DFT results

DFT-r2SCAN predicts that Ba<sub>10</sub>As<sub>3</sub>P<sub>3</sub> (space group Amm2) has a volume of 36.9 Å³ per atom.

PET-OMAD-S (machine-learned potential) gives SiGe (space group P4<sub>1</sub>22) a volume of 21.2 Å³ per atom.

DFT-r2SCAN predicts that ScAuSn (space group P-62m) has a volume of 21.1 Å³ per atom. In the lab, ScAuSn (F-43m) shows a volume of 22.04 Å³/atom (diffraction).

DFT-PBEsol predicts that Pt3Al (space group I4/mcm) has a volume of 14.5 Å³ per atom.

DFT-PBEsol gives Hf<sub>2</sub>Co<sub>3</sub>Si<sub>4</sub> (space group P2<sub>1</sub>/c) a volume of 12.9 Å³ per atom.

r2SCAN+rVV10 predicts that trirutile lithium hexafluorogermanate has a volume of 9.9 Å³ per atom. As measured, Li2GeF6 (P321) has a volume of 10.48 Å³/atom (diffraction).

SevenNet-l3i5 (machine-learned potential) predicts that TiV2NiSi2 (space group R-3m) has a volume of 15.5 Å³ per atom.

r2SCAN+rVV10 predicts that NaAg<sub>3</sub>ZrSeS<sub>3</sub> (space group R3m) has a volume of 25.3 Å³ per atom.

DFT (LDA) gives Cs<sub>2</sub>SnBr<sub>2</sub>I<sub>2</sub> (space group I4/mmm) a volume of 42.0 Å³ per atom.

DFT-PBEsol predicts that MgCdHg<sub>4</sub>S<sub>6</sub> (space group Cm) has a volume of 24.9 Å³ per atom.

DFT-PBEsol gives Co2PtNi3 (space group Amm2) a volume of 11.4 Å³ per atom.

DFT-r2SCAN gives TaMoGe2Si2 (space group Amm2, no. 38) a volume of 14.8 Å³ per atom.

PET-MAD-S 1.6 (machine-learned potential) predicts that Sr3Cu2Sn4 (space group C2/m) has a volume of 28.6 Å³ per atom.

DFT-PBEsol predicts that GaAl<sub>2</sub>Sb<sub>3</sub> (space group Cc) has a volume of 29.0 Å³ per atom.

PET-OMat-S (machine-learned potential) gives Ta<sub>6</sub>VFe (space group I4/mmm) a volume of 16.7 Å³ per atom.

DFT-r2SCAN predicts that SrCl<sub>4</sub> (space group P-1) has a volume of 29.2 Å³ per atom.

MACE-MPA-0 (machine-learned potential) predicts that Sc<sub>4</sub>Cu<sub>3</sub>Ag<sub>3</sub> (space group Amm2) has a volume of 17.9 Å³ per atom.

PET-OMat-S (machine-learned potential) gives RuCoNi<sub>2</sub> (space group R-3m) a volume of 11.8 Å³ per atom.

DFT-r2SCAN predicts that Ba<sub>2</sub>Cu<sub>2</sub>SO<sub>3</sub> (space group Fmmm) has a volume of 17.6 Å³ per atom.

SevenNet-0 (machine-learned potential) predicts that Ag<sub>2</sub>F<sub>5</sub> (space group C2/c) has a volume of 15.9 Å³ per atom. In experiments on Ag2F5 (P-1), the volume is 13.96 Å³/atom (diffraction).

DFT-PBEsol gives BaInSb (space group Pnma) a volume of 35.3 Å³ per atom.

DFT-PBEsol predicts that Ca<sub>2</sub>Ir<sub>2</sub>GaSi (space group P4mm) has a volume of 19.9 Å³ per atom.

SevenNet-0 (machine-learned potential) gives Ba<sub>2</sub>Zn<sub>2</sub>PSbO (space group P1) (remark: doubtful: it relaxed to a cell whose proportions differ from the given one's by over 8%) a volume of 25.3 Å³ per atom.

DFT-r2SCAN predicts that PdAu<sub>3</sub>In (space group Cmcm) has a volume of 17.5 Å³ per atom.